DFT results

At the PBEsol level, GeZrO₄ (space group Pc, #7) shows a bulk modulus B0 of 206 GPa. As measured, GeZrO4 (I41/a) has a bulk modulus of 238 GPa (high-pressure angle-dispersive powder X-ray diffraction).

At the LDA level, cubic zirconium(III) nitride shows a bulk modulus B0 of 282 GPa. Experimentally, ZrN (Fm-3m) has a bulk modulus of 248 GPa.